1. ordered In0.75Al0.25P (space group No. 25): PBE+D3(BJ) theoretical Eg^dir 0.933 eV [observed: In0.75Al0.25P (alloy, P63mc): band gap = 2.05 eV (nanostructure, 300 K, cathodoluminescence)]
2. MgZnSe2 (space group R-3m): vdW-DF-C09 theoretical Eg^dir 0.863 eV
3. ordered AlP0.5As0.5 (space group No. 115): PBE+D3 theoretical Eg^dir 1.444 eV
4. Ge3Si (space group R-3m): LDA theoretical Eg^dir 0.169 eV
5. Si7Ge (space group P-43m): TPSS theoretical Eg^dir 0.467 eV
6. Ga5AlP6 (space group No. 21), (001) biaxial strain, ε = -1.2%: HSE06@PBE theoretical Eg^dir 2.329 eV
7. AlGa3N4 (space group P3m1), -2.25% uniaxial strain along [11-20]: HSE06@PBE theoretical Eg^dir 3.594 eV [observed: AlGa3N4 (alloy, P63mc): band gap = 3.95 eV (film, 106 nm, 300 K, spectroscopic ellipsometry)]
8. cubic perovskite lanthanum aluminium oxide, (001) biaxial strain, ε = +0.8%: GW (G0W0 from PBE) theoretical Eg^dir 4.871 eV [observed: unstrained LaAlO3 (R-3c): band gap = 5.6 eV (single crystal, optical measurement)]
9. In6PtGe2O9 (space group Fm-3m), +1.5% biaxial strain in the (001) plane: HSE06@PBE theoretical Eg^dir 2.222 eV
10. CuAu-ordered GaSb0.5As0.5: r2SCAN+D3(BJ) theoretical Eg^dir 0.386 eV [observed: GaSb0.5As0.5 (alloy, F-43m): band gap = 0.81 eV]
11. perovskite SrTaNO2 (space group No. 140), (100) biaxial strain, ε = +1.5%: HSE06+D3(BJ) theoretical Eg^dir 2.078 eV [observed: unstrained SrTaNO2 (perovskite, I4/mcm): optical gap = 2.1 eV (powder, from absorption onset wavelength, diffuse reflectance)]
12. Sr2TiZrO6 (space group P4/mmm): r2SCAN+rVV10 theoretical Eg^dir 2.888 eV
13. YAlN2 (space group No. 166): TPSS theoretical Eg^dir 2.104 eV
14. YSc2In2N5 (space group No. 71): rev-vdW-DF2 theoretical Eg^dir 1.001 eV
15. LiCa2LaTi4O12 (space group No. 139): HSE06 theoretical Eg^dir 3.454 eV
16. ordered Ga0.6Al0.4P (space group No. 8), [100] axis strained uniaxially by -2%: WC theoretical Eg^dir 2.025 eV
17. wurtzite lithium chloride: HSE06 theoretical Eg^dir 7.338 eV [observed: LiCl (rock-salt, Fm-3m): band gap = 9.5 eV (approximate)]
18. ordered Sc0.5In0.5N (space group No. 123), sheared by +2.25% between the [100] and [001] axes: PBEsol theoretical Eg^dir 0.818 eV
19. MgCo2O4 (magnesium cobaltite) (space group No. 59): r2SCAN0 theoretical Eg^dir 5.140 eV
20. beta-SbO2 (space group C2/c): PBE theoretical Eg^dir 2.295 eV [observed: SbO2 (Pna21): band gap = 3.26 eV (powder, UV-vis absorption at room temperature)]
21. ordered TiSn0.5Si0.5O4 (space group No. 47): PBE theoretical Eg^dir 1.384 eV
22. B2 potassium iodide, +2.4% biaxial strain in (110), no Poisson relaxation: HSE06@PBE theoretical Eg^dir 4.532 eV [observed: unstrained KI (rocksalt, Fm-3m): band gap = 6.2 eV]
23. MgTe (magnesium telluride) (space group No. 181): PBE+D3 theoretical Eg^dir 1.386 eV [observed: MgTe (F-43m): band gap = 3.6 eV]
24. ScTaO4 (scandium orthotantalate) (space group No. 7): PBE0 theoretical Eg^dir 5.363 eV
25. SbTiNbO6 (space group P-1), -0.5% biaxial strain in the (001) plane: r2SCAN theoretical Eg^dir 2.585 eV
26. Tl3AsS3 (space group No. 160): PBE theoretical Eg^dir 1.321 eV
27. MnTe (space group P63/mmc), at 3 GPa: r2SCAN theoretical Eg^dir 1.200 eV [observed: MnTe (NiAs type, P63/mmc) at ambient pressure: smallest direct gap = 1.3 eV (approximate)]
28. zinc-blende indium monoarsenide (space group No. 216), (001) biaxial strain, ε = -1%: HSE06 theoretical Eg^dir 0.462 eV [observed: unstrained InAs (zincblende, F-43m): band gap = 0.35 eV (300 K)]
29. cubic perovskite yttrium monoaluminate: r2SCAN theoretical Eg^dir 4.042 eV
30. Zn2SeTe (space group P3m1), -1.5% biaxial strain in the (11-20) plane, other dimensions held: PBEsol+U theoretical Eg^dir 0.821 eV [observed: unstrained ZnSe0.5Te0.5 (alloy, F-43m): band gap = 2.3 eV]
31. BaSnO2 (space group Pma2): HSE06@PBE theoretical Eg^dir 2.613 eV
32. Mg2Si (dimagnesium silicide) (space group No. 225): GW (G0W0 from PBE) theoretical Eg^dir 2.353 eV [observed: smallest direct gap = 2.1 eV (fluorite, Γ15 to Γ1 transition, from optical spectra)]